First-principles data

FeCuOSe(11-20) surface (space group P3m1), 7.0-Å-thick slab | DFT (PBE) (remark: not the ground state; doubtful) | average DOS within approximately ±0.2 eV of the Fermi level: 0.482 states/eV per atom | spin polarization near the Fermi level: 2.31 %
Al2Ge2O7 (space group C2/c), (001) surface, 9.1 Å film | PBE0@PBE | theoretical minimum direct band gap: 6.150 eV
InMg (space group Amm2) | DFT (PBE) | mean atomic volume: 24 A^3/atom; vs experiment: InMg (P4/mmm): volume = 23.03 Å³/atom (diffraction)
ZnHgCdTe3(1 0 0) surface (space group Imm2), 6.7-Å-thick slab | DFT (r2SCAN) | ionization potential (IP): 5.3 eV
rock-salt RbCl (space group Fm-3m), (001) surface, 16.3 Å film | PBE+D3(BJ) (remark: doubtful: it includes the strain energy of another functional's geometry) | surface formation energy: 0.2 J/m^2
PbSi3C3Sn, neutral Si-on-C antisite (site 2 of 3) in a sheet, 32-atom cell, from the pure elements | DFT (PBEsol) | defect formation energy: 2.4 eV
ScBiO2Se (space group Cmcm) | DFT (r2SCAN) | harmonic mean of the directional hole effective masses: 0.500 m₀ | frequency of the highest optical mode at Γ in the computed cell: 612.9 cm⁻¹
moganite (SiO2) (space group C2/c), (0 0 1) face, 13.7-Å-thick slab | DFT (PBEsol) | theoretical Eg: 2.0 eV; vs experiment: bulk SiO2 (phase not stated): band gap = 9.0 eV (indirect)
GaIn2Sc2N5 (space group R3m), neutral Ga on the In site (GaIn) (site 2 of 2), relative to the pure elements, supercell of 30 atoms | DFT (PBEsol) | defect formation energy: -0.5 eV
Si2CGe (space group P3m1), (11-20) surface, 5.2 Å film | DFT (PBEsol) | average DOS within approximately ±0.2 eV of the Fermi level: 0.440 states/eV per atom
Al2Se3 (space group R3), Sb at the Se position (SbSe) (site 2 of 4), substitution level 1/24 | TPSS | theoretical max. energy gap near EF: 1.426 eV | theoretical highest occupied to lowest unoccupied eigenvalue gap: 0.000 eV; vs experiment: undoped Al2Se3 (wurtzite, P63mc): band gap = 3.1 eV (298 K)
NbTaSc2O8 (space group P2) | DFT (PBEsol) | ScNbO4–ScTaO4 mixing energy (P2/c endmembers as reference): 0.024 meV per atom
KMgP (space group Cmme), neutral Cu interstitial, under -4.5% of biaxial strain in the (110) plane (on the ordered crystal's own axes), 24-atom cell | AM05 (remark: doubtful) | net spin magnetic moment per cell: 0.914 μ_B
Ga2AsSb (space group R3m), Te at the Sb position (TeSb) (site 2 of 2), substitution level 1/8 | DFT (PBEsol) | substitution energy: 0.2 eV
Al4CuRu (space group I422) | DFT (PBEsol) | average DOS within approximately ±0.4 eV of the Fermi level: 0.486 states/eV per atom
Y2AlSi2 (space group Immm), (100) surface, 4.1 Å film | DFT (r2SCAN) (remark: doubtful: it includes the strain energy of another functional's geometry) | surface formation energy: 1.3 J/m^2